First-principles data

crystal & symmetry & system & functional & remark & result & experiment \\
\hline
Sc2Se3 & C2/c & - & r2SCAN & without LO-TO splitting & maximum zone-center phonon frequency (no LO-TO splitting) 311 cm-1 & - \\
hexagonal vanadium diboride & - & - & PBEsol & - & electronic DOS in a window of about ±0.2 eV centered on the Fermi energy 0.396 states/eV per atom; average Fermi velocity 5.005 10⁵ m/s & - \\
NaAgTl$_{2}$S$_{2}$Se$_{2}$ & C2, No. 5 & - & LDA & doubtful: it includes the strain energy of another functional's geometry & AgTlSSe–NaTlSSe mixing energy (I212121 endmembers as reference) 6.005 meV/atom & - \\
Hf$_{2}$Zr$_{2}$O & P$\bar{3}$m1, No. 164 & - & HSE06 & - & E$_{f}$ -1.00 eV/atom & - \\
ZrPtSSe$_{3}$ & P3m1, No. 156 & - & rVV10 & - & electronic DOS in a window of about ±0.2 eV centered on the Fermi energy 0.123 states/eV per atom & - \\
LiNi7 & Fm-3m & on the lattice of PtNi7 & PBEsol & - & electronic DOS in a window of about ±0.2 eV centered on the Fermi energy 1.201 states/eV per atom; spin polarization around the Fermi energy -67.87 %; maximum local spin moment 0.591 μB & - \\
AgHg$_{2}$AlO$_{4}$ & I$\bar{4}$2m, No. 121 & - & HSE06 & - & average volume per atom 15.0 Å³ per atom & - \\
Pb$_{4}$GeSn$_{3}$ & P$\bar{4}$3m, No. 215 & - & BLYP & - & average volume per atom 42.1 Å³ per atom & - \\
NbTiC2 & P4/mmm & on the lattice of ZrTiC2 & r2SCAN & - & resistivity–mean free path product in the basal plane 10.37 10⁻¹⁶ Ω m²; ρλ figure of merit for c-axis transport 9.989 10⁻¹⁶ Ω m² & - \\
Ca6HfSe7S & I4mm & - & PBEsol & - & compression modulus 47 GPa & - \\
TiPt$_{2}$ & Immm, No. 71 & - & HSE06 & - & S-wave velocity of the polycrystalline material 2.335 km/s; Debye temperature Θ$_{D}$ from the average sound velocity 315.4 K & - \\
TiLi$_{2}$ & P6/mmm, No. 191 & - & PBEsol & - & average volume per atom 16.3 Å³ per atom & - \\
MgSn & P$\bar{6}$m2, No. 187 & - & PBEsol+SOC & - & electronic DOS in a window of about ±0.2 eV centered on the Fermi energy 0.467 states/eV per atom & - \\
Mn$_{3}$Ge & I4/mmm, No. 139 & (100)-plane biaxial strain: +1% & PBEsol & not the ground state & net magnetic moment μ 1.17 μB/atom & unstrained Mn3Ge (D0_22, I4/mmm): saturation moment per atom = 0.23 μB (298 K, composition Mn3.4Ge) \\
GaAl$_{4}$N$_{5}$ & I$\bar{4}$, No. 82 & - & rMS-RPBEl & - & average volume per atom 10.8 Å³ per atom & - \\
ZrTi3Sb2P2 & P3m1 & - & PET-OMat-S (machine-learned potential) & - & average volume per atom 18.9 Å³ per atom & - \\
Mg$_{2}$CdZn$_{2}$S$_{5}$ & I$\bar{4}$m2, No. 119 & - & r2SCAN & - & hole effective mass (harmonic mean over directions) 0.638 mₑ & - \\
Ca$_{2}$Mg$_{2}$AsSe$_{2}$Cl & Imm2, No. 44 & - & HSE03 & - & calculated direct gap E$_{g}$,dir 2.313 eV & - \\
PtPd$_{5}$ & P$\bar{6}$m2, No. 187 & - & EAM (force field) & - & G$_{H}$ 54.64 GPa; VRH Young's modulus 150.8 GPa; single-crystal elastic constant C11 309.8 GPa; single-crystal elastic constant C12 188.6 GPa; single-crystal elastic constant C13 144.0 GPa; single-crystal elastic constant C33 308.7 GPa & - \\
TiSi$_{4}$C$_{5}$ & P3m1, No. 156 & - & PET-MAD-S 1.6 (machine-learned potential) & - & single-crystal elastic constant C44 85.82 GPa; Poisson's ratio (Voigt–Reuss–Hill average) 0.235; polycrystalline P-wave velocity 10.44 km/s; S-wave velocity of the polycrystalline material 6.147 km/s; Debye temperature Θ$_{D}$ from the average sound velocity 915.0 K & - \\
Be$_{4}$Se$_{3}$O & P$\bar{4}$3m, No. 215 & - & PBEsol & - & average volume per atom 13.9 Å³ per atom & - \\
NiAu4In & P4/mmm & - & HSE06 & - & E$_{f}$ 0.02 eV/atom & - \\
RhIn$_{2}$ & Fm$\bar{3}$m, No. 225 & - & PBEsol & doubtful & electronic DOS in a window of about ±0.2 eV centered on the Fermi energy 0.514 states/eV per atom & - \\
YSc$_{4}$AlN$_{6}$ & P$\bar{3}$m1, No. 164 & - & HSE06 & - & calculated direct gap E$_{g}$,dir 2.077 eV & - \\
TaNb$_{5}$S$_{6}$ & P$\bar{3}$1m, No. 162 & (0001)-plane biaxial strain: +2% & PBEsol & - & frequency of the lowest Γ-point optical mode (negative values denote imaginary frequencies) 98.44 cm-1 & - \\
Ti$_{3}$Ni$_{2}$PdGe$_{3}$ & Amm2, No. 38 & - & HSEsol & - & calculated band gap E$_{g}$ 0.00 eV & - \\
In$_{2}$CoNiSb$_{2}$ & R3m, No. 160 & (10$\bar{1}$0)-plane biaxial strain: +0.5% & PBEsol & without LO-TO splitting & maximum zone-center phonon frequency (no LO-TO splitting) 194 cm-1 & - \\
InGaPSb & Pmm2, No. 25 & [100] axis strained uniaxially by -1.5% & SCAN0 & - & calculated band gap E$_{g}$ 1.31 eV & - \\
Si7Ge9 & P3m1 & +2.4% uniaxial strain along [0001] & GW (G₀W₀@r2SCAN) & - & calculated direct gap E$_{g}$,dir 1.199 eV & - \\
La$_{3}$FeSn & P4mm, No. 99 & - & PET-OMat-S (machine-learned potential) & - & average volume per atom 29.3 Å³ per atom & - \\
Ti$_{3}$In & I4/mmm, No. 139 & - & HSE06 & - & frequency of the lowest Γ-point optical mode (negative values denote imaginary frequencies) 48.61 cm-1 & - \\
NbAu$_{2}$ & P6/mmm, No. 191 & pressurized to 8 GPa & r2SCAN & - & unit cell dimension a 4.603 Å; cell parameter along the c axis 2.711 Å; mass density 16.25 g/cm3; average nearest-neighbor distance 2.675 Å; shortest Nb–neighbor distance in the first coordination shell 2.711 Å; longest Nb–neighbour distance in the first coordination sphere 2.983 Å & NbAu2 (P6/mmm) at ambient pressure: a = 4.61, c = 2.72 Å (diffraction) \\